Formula, Symmetry, Case, Functional, Remark, Result, measured
Ru8N5, No. 123, constrained to the Ta8N5 lattice, MS2, -, net magnetic moment μ 0.29 μB per atom, -
InGaSe2, -, sheet, r2SCAN meta-GGA, doubtful, ionization energy 6.04 eV, -
SiC, Imm2, on the lattice of GeC, r2SCAN+rVV10, doubtful, density of electronic states g(E) within roughly 0.2 eV on either side of the Fermi level 0.147 states/eV per atom, -
HfPtSi4, No. 38, pressure: 4 GPa, PW91, -, calculated VBM–CBM gap 0.00 eV, -
MgGePBi, No. 160, pressure: 8 GPa, GGA-PBE, -, volume per atom 22.8 Å^3/atom, -
NdCo2Ag7, No. 139, -, GGA-PBE, -, ΔH_f 0.36 eV/atom, -
In3AlAs4, No. 1, ordered Cm structure with 42% unlike-atom pairs, GGA-PBE, -, calculated VBM–CBM gap 0.00 eV, -
Al2PAs, No. 160, -, PBE+D3(BJ), -, volume per atom 21.5 Å^3/atom, -
Ca3BN3, No. 123, -, HSE03, -, calculated VBM–CBM gap 1.13 eV, -
Pb6W2O10Br3Cl, No. 38, uniaxial [001] strain of +2%, GGA-PBE, -, distance from tungsten to the furthest atom in its first coordination sphere 1.939 angstrom; average transverse strain -0.458 %, -
O'3-NaNiO2, No. 12, -, r2SCAN meta-GGA, not the ground state, largest on-site spin moment 0.844 Bohr magnetons, "ordered moment = 1 μB (monoclinic Jahn-Teller distorted layered structure, powder, for Ni, neutron diffraction)"
CdBeSSe, No. 156, -, PET-MAD-S 1.6+D3(BJ) (machine-learned potential), -, modulus of rigidity (Hill average) 25.13 GPa; isotropic Young's modulus in the Voigt–Reuss–Hill (VRH) scheme 66.67 GPa; elastic stiffness constant C11 85.56 GPa; elastic stiffness constant C12 44.00 GPa; elastic stiffness constant C13 43.66 GPa; elastic stiffness constant C33 164.0 GPa, -
TaMo2CN2, No. 187, -, PET-OMAD-S (machine-learned potential), -, softest optical mode frequency at q = 0 (negative if unstable) 132.1 1/cm, -
W2Mo2SSe7, No. 156, ε_biax = -2.4% in the (0001) plane, PET-OMAD-S+D3(BJ) (machine-learned potential), -, volume per atom 17.8 Å^3/atom, -
double perovskite MgBa2TeO6, -, -, GGA-PBEsol, -, volume per atom 13.3 Å^3/atom, -
La2YAl3O9, No. 123, ε_biax = +1.5% in the (001) plane, GGA-PBE, -, electron effective mass m* 0.56 m0, -
Pb2BiTaO6, No. 123, pressure: 12 GPa, GGA-PBE, -, volume per atom 14.4 Å^3/atom, -
Ni7Ru, No. 225, -, GGA-PBEsol, -, largest on-site spin moment 0.781 Bohr magnetons; Poisson's ratio ν_H in the Hill approximation 0.302; isotropic aggregate V_P 6.220 km s⁻¹; shear sound speed (polycrystalline) 3.311 km s⁻¹; Debye characteristic temperature from elastic data 498.0 K, -
ideal beta-cristobalite GeO2, -, ε_biax = -1% in the (110) plane, PET-OMat-S (machine-learned potential), -, volume per atom 21.0 Å^3/atom, unstrained GeO2 (P42/mnm): volume = 9.21 Å³/atom (diffraction)
LaAgTi2O6, No. 123, -, SCAN, doubtful, electron effective mass m* 0.69 m0, -
PdIn, No. 164, -, MACE-MPA-0 (machine-learned potential), -, volume per atom 20.0 Å^3/atom, -
InGaAl2N4, Cm, "+2.4% uniaxial strain along [010], other dimensions held", HSE06@PBE, -, calculated E_g^dir 2.976 eV, -
Zr2CN, No. 123, ε_biax = +3% in the (100) plane, r2SCAN meta-GGA, -, volume per atom 13.1 Å^3/atom, -
As2SeTe2, -, nanosheet, GGA-PBEsol, -, E_vac − E_CBM 4.16 eV, -
Cu2Se, No. 166, -, PBE+D3, -, calculated VBM–CBM gap 0.59 eV, Cu2Se (phase not stated): band gap = 1.2 eV (possibly direct)
CoFe, Pm-3m, -2% uniaxial strain along [111], PET-OMat-S (machine-learned potential), -, volume per atom 11.3 Å^3/atom, unstrained CoFe (Pm-3m): volume = 11.66 Å³/atom (diffraction)
gamma-GeTe, Pnma, -, rev-vdW-DF2, -, calculated VBM–CBM gap 0.45 eV, "GeTe (amorphous): optical gap = 0.7 eV (298 K, Tauc extrapolation, optical absorption)"
Ta3Mo3N4, No. 99, uniaxial [110] strain of +1%, r2SCAN meta-GGA, -, softest optical mode frequency at q = 0 (negative if unstable) 68.24 1/cm, -
CsCl, No. 216, -, GGA-PBEsol, -, ρ_calc 2.498 g/cm³; mean nearest-neighbor separation 3.313 angstrom; unit-cell edge length a 7.650 angstrom; shortest interatomic distance involving Cs 3.313 angstrom, "CsCl (CsCl structure, Pm-3m): density = 3.99 g/cm³ (295 K)"
RuPdGe2, No. 31, "biaxially strained by +1.5% in the (100) plane, cell otherwise fixed", r2SCAN meta-GGA, -, mean nearest-neighbor separation 2.497 angstrom; min. Pd–1NN distance 2.474 angstrom; distance from palladium to the furthest atom in its first coordination sphere 2.630 angstrom, -
LT-TiPtGe, -, -, GGA-PBEsol, -, electron effective mass m* 0.54 m0, -
NaBi, P4/mmm, -, PET-MAD-S 1.6 (machine-learned potential), without LO-TO splitting, highest-frequency Γ mode without LO–TO splitting 166 1/cm, -